{"compound": "cubic Ti₂WNi", "space_group": "Fm3̄m", "method": "HSE06", "V/N [Å^3/atom]": 14.5}
{"compound": "LaMgPtGe2", "space_group": "I-4m2", "method": "r2SCAN+SOC", "V/N [Å^3/atom]": 20.0}
{"compound": "HfTiS2Se2", "space_group": "P1", "method": "rVV10", "V/N [Å^3/atom]": 22.7}
{"compound": "calcite CaCO₃", "space_group": "R3̄c", "system": "4 GPa", "method": "PBEsol", "V/N [Å^3/atom]": 11.6, "observed": "CaCO3 (R-3c) at ambient pressure: volume = 12.22 Å³/atom (diffraction)"}
{"compound": "bcc In", "method": "HSE12s", "V/N [Å^3/atom]": 27.0, "observed": "In (I4/mmm): volume = 25.49 Å³/atom (diffraction)"}
{"compound": "LiF3", "space_group": "R-3m", "method": "WC", "remark": "doubtful: it relaxed to a cell whose proportions differ from the given one's by over 8%", "V/N [Å^3/atom]": 10.8}
{"compound": "rhombohedral CsClBr₆", "space_group": "R3̄m", "method": "PBEsol", "V/N [Å^3/atom]": 36.1}
{"compound": "trigonal BaCaAu₂Sb₂", "space_group": "P3̄m1", "method": "PET-MAD-S 1.6 (machine-learned potential)", "V/N [Å^3/atom]": 28.3}
{"compound": "rhombohedral TaO", "space_group": "R3̄m", "system": "16 GPa", "method": "vdW-DF3-opt1", "V/N [Å^3/atom]": 10.4, "observed": "TaO (Fm-3m) at ambient pressure: volume = 10.81 Å³/atom (diffraction)"}
{"compound": "monoclinic Ca₂Sb₂O₇", "space_group": "C2/m", "method": "r2SCAN", "V/N [Å^3/atom]": 16.1, "observed": "Ca2Sb2O7 (Fd-3m): volume = 12.27 Å³/atom (diffraction)"}
{"compound": "HfPtS2Se2", "space_group": "C2/m", "method": "rVV10", "V/N [Å^3/atom]": 23.3}
{"compound": "rhombohedral ZnHfN₂", "space_group": "R3̄m", "method": "revTPSS", "V/N [Å^3/atom]": 11.0}
{"compound": "orthorhombic Cu₂PbTe₃", "space_group": "Imm2", "method": "HISS", "V/N [Å^3/atom]": 29.5}
{"compound": "orthorhombic Cu₂SnS₃", "space_group": "Imm2", "method": "HISS", "V/N [Å^3/atom]": 20.1, "observed": "Cu2SnS3 (Cc): volume = 20.06 Å³/atom (293 K, diffraction)"}
{"compound": "orthorhombic CdCu₂O₃", "space_group": "Pmmn", "method": "HSE03", "V/N [Å^3/atom]": 12.0}
{"compound": "GaBAs2", "space_group": "P3m1", "system": "-1.2% biaxial strain in the (0001) plane", "method": "r2SCAN", "V/N [Å^3/atom]": 17.7}